First-principles data

CaFe4Sb12 (Im-3) by r²SCAN0 => lattice constant a 9.317 Å [measured: a = 9.162 Å (filled skutterudite)]
cubic NdPt₂ (Fd-3m) by GGA-PBE => lattice constant a 7.806 Å [measured: a = 7.694 Å (C15 Cu2Mg type)]
dolomite CaMg(CO3)2 (R-3) by r²SCAN => bulk modulus 99 GPa [measured: bulk modulus 94.9 GPa (dolomite, single crystal, 298 K, adiabatic)]
monoclinic Ba₂B₆O₉(OH)₄ (P2₁) by vdW-DF3-opt2 => volume 9.8 Å³ per atom [measured: volume 9.86 Å³/atom (296 K, diffraction)]
hexagonal BaSn₅ (P6/mmm) by r²SCANh => lattice constant a 5.342 Å, lattice constant c 7.268 Å [measured: a = 5.37, c = 7.097 Å (hexagonal, single crystal, 300 K, single-crystal X-ray diffraction)]
monoclinic Cu₂O(SO₄) (copper oxysulfate) (C2/m) by r²SCAN => volume 11.9 Å³ per atom [measured: volume 11.94 Å³/atom (diffraction)]
phenacite-type lithium molybdate by revPBE+D3 => electronic permittivity 2.86
B1 rubidium bromide by HSE06 => theoretical band gap 5.38 eV [measured: band gap 7.4 eV (rocksalt)]
Au (gold) by BLYP => isotropic shear modulus 6.63 GPa, isotropic Young's modulus 19.5 GPa, isotropic Poisson's ratio 0.469, elastic constant C11 110 GPa, elastic constant C12 99.6 GPa, elastic constant C13 99.6 GPa [measured: shear modulus 28.5 GPa (polycrystal, hard-drawn), Young's modulus 81 GPa (fcc), Poisson's ratio 0.42 (fcc), C11 192.44 GPa (single crystal, 296.5 K), C12 157 GPa (single crystal, 298 K, adiabatic)]
orthorhombic CsTbCdSe₃ (Cmcm), based on the r²SCAN-rVV10 crystal structure by G0W0 from HSE06 (remark: 4f levels left out) => theoretical least direct gap 3.87 eV [measured: band gap 2.6 eV (single crystal, (001) face)]
UB2 (P6/mmm) by r²SCAN => spin moment of U 1.05 μB
rhombohedral Bi₂MnTe₄ (manganese bismuth telluride) (R-3m) by rev-vdW-DF2 => bulk modulus 33 GPa